First-principles data

mBEEF run on trigonal Mg6SSeTe4 (P3m1), strained +1.12% in shear between [0001] and [11-20] finished: reciprocal of the direction-averaged inverse hole effective mass = 0.659 m_e
r²SCAN run on tetragonal MgAg2ZrSe4 (I-4), (001) in-plane biaxial strain of +3.6%, no out-of-plane cell relaxation finished: reciprocal of the direction-averaged inverse hole effective mass = 1.191 m_e, strain energy per atom = 20.53 meV atom⁻¹, average in-plane stress (tensile positive) = 3.064 GPa
PBEsol run on CaAgSb (Pnma) finished: average volume per atom = 24 Å^3/atom [experiment: volume 24.75 Å³/atom (diffraction)]
PET-OMat-S+D3(BJ) (machine-learned potential) run on rhombohedral NiAg2Mn2O6 (R3) finished: average volume per atom = 12 Å^3/atom
PET-MAD-S 1.6+D3(BJ) (machine-learned potential) run on CsLuZnF6 (P312), on the lattice of CsScZnF6 finished: bulk elastic modulus = 44 GPa
r²SCAN run on tetragonal YSc2InC (P4/mmm) finished: density = 4.947 g cm⁻³, average distance from each atom to its closest neighbor = 2.514 Å, lattice parameter a = 4.595 Å, lattice constant c = 4.860 Å, mean bond length between the C site and its 6 nearest neighbours = 2.341 Å
r²SCAN run on orthorhombic MnFe3PtCo (Pmm2) (remark: doubtful) finished: average volume per atom = 13 Å^3/atom
vdW-DF-C09 run on Mg2Ni3Si (R-3m), -3% uniaxial strain along [0001], other dimensions held finished: average DOS within approximately ±0.2 eV of the Fermi level = 0.352 states/eV per atom
HSE06 run on tetragonal Mg2GeSiN4 (I-42m) finished: calculated energy band gap = 3.6 eV
MACE-MPA-0 (machine-learned potential) run on tetragonal CdPtAu6 (I4/mmm) finished: stiffness matrix element C44 = 32.91 GPa, ν (Hill average) = 0.413, polycrystalline longitudinal elastic wave velocity vl = 3.107 km/s, shear sound speed (polycrystalline) = 1.195 km/s, ΘD (elastic) = 154.0 K
r²SCAN run on ScCrFe2C (P4/mmm) (remark: doubtful) finished: average volume per atom = 12 Å^3/atom
PBEsol run on tetragonal CaMnAlIn2 (P4/mmm) (remark: not the ground state; doubtful) finished: average DOS within approximately ±0.2 eV of the Fermi level = 0.382 states/eV per atom, stiffness matrix element C11 = 208.0 GPa, stiffness matrix element C12 = 4.39 GPa, stiffness matrix element C13 = 6.30 GPa, stiffness matrix element C33 = 173.8 GPa, stiffness matrix element C44 = 4.43 GPa
r²SCAN run on Mg2PbZnS4 (P3m1) finished: calculated minimum direct band gap = 1.819 eV
HSE06 run on tetragonal Hf4NiAs (P4/mcc) finished: average volume per atom = 19 Å^3/atom
r²SCAN+D3(BJ) run on rhombohedral SiCl3 (R-3), under biaxial strain of -1.6% in the (0001) plane finished: average volume per atom = 27 Å^3/atom
LDA run on BeSe (P63/mmc), at 8 GPa finished: reciprocal of the direction-averaged inverse hole effective mass = 0.398 m_e